Calculated properties

When unstrained CaO (Fm-3m) is measured, the band gap is 7.0 eV. At the M11-L level, rocksalt quicklime (Fm-3m, No. 225) (uniaxial strain ∥ [110]: -1.6%) shows a computed Eg of 4.2 eV.